With DFT (PBE), we obtain for GaAlN2 (P3m1) a compression modulus of 183 GPa.
With MACE-MPA-0+D3(BJ) (machine-learned potential), we obtain for MgCd2ZnTe4 (Cm) a compression modulus of 41 GPa.
Calculations on Li2PtO2 (Immm) with r2SCAN meta-GGA yield a compression modulus of 103 GPa.
Calculations on Co5Cu3 (P-6m2) with PET-OMat-S (machine-learned potential) yield a compression modulus of 167 GPa.
In experiments on GaAs (F-43m), the bulk modulus is 75.5 GPa. Calculations on WZ GaAs with r2SCAN meta-GGA yield a compression modulus of 72 GPa.
With PET-OMAD-S (machine-learned potential), we obtain for PbZn2N2 (P-3m1) a compression modulus of 115 GPa.
Calculations on SnSi3 (P-4m2) with r2SCAN meta-GGA yield a compression modulus of 78 GPa.
With MACE-MPA-0 (machine-learned potential), we obtain for Pb2HfSnO6 (P4/mmm) a compression modulus of 158 GPa.
With DFT (PBE), we obtain for TiVW2 (P2/m) a compression modulus of 216 GPa.
With GFN1-xTB (tight binding), we obtain for HfSi4C5 (I-4m2) (remark: doubtful: the cell is unstable against strain in DFT) a compression modulus of 174 GPa.
As measured, unstrained PbZrO3 (orthorhombic perovskite, Pbam) has a bulk modulus of 154 GPa. Calculations on PbZrO3 (Pm-3m) (on the lattice of PbTiO3) with DFT (PBE) yield a compression modulus of 299 GPa.
With EAM (force field), we obtain for Fe9Pt2Pd (P4/mmm) a compression modulus of 151 GPa.
With PET-OMat-S (machine-learned potential), we obtain for HfSi2C3 (P3m1) a compression modulus of 172 GPa.
Calculations on Sc3MoN (Pm-3m) with DFT (PBEsol) yield a compression modulus of 129 GPa.
With DFT (PBEsol), we obtain for CSi4 (C2/m) a compression modulus of 117 GPa.
With PET-OMat-S (machine-learned potential), we obtain for Bi2RuFeO6 (R3) a compression modulus of 104 GPa.
Calculations on Ni2AgSn (Fm-3m) with MACE-MPA-0 (machine-learned potential) yield a compression modulus of 132 GPa.
With r²SCAN+D3(BJ), we obtain for β-LiPb (Pm-3m) a compression modulus of 39 GPa.
With PET-OMat-S (machine-learned potential), we obtain for Ni4SiPd3 (Pm) a compression modulus of 178 GPa.
Experiment gives CdTe (zincblende, F-43m) a bulk modulus of 42 GPa (powder, high-pressure XRD). Calculations on cinnabar-type CdTe (P3_221) (on the lattice of HgTe) with r2SCAN meta-GGA yield a compression modulus of 37 GPa.
Experiment gives Y2O3 (cubic, Ia-3) a bulk modulus of 150 GPa. Calculations on A-type Y2O3 with DFT (PBEsol) yield a compression modulus of 151 GPa.
In the lab, AlAs (zincblende, F-43m) shows a bulk modulus of 77 GPa. With DFT (PBEsol), we obtain for B1 AlAs a compression modulus of 90 GPa.
Calculations on Sr2ZrNbO6 (P4/mmm) with DFT (PBE) yield a compression modulus of 162 GPa.
Calculations on CoPtNi (I4mm) with EAM (force field) yield a compression modulus of 193 GPa.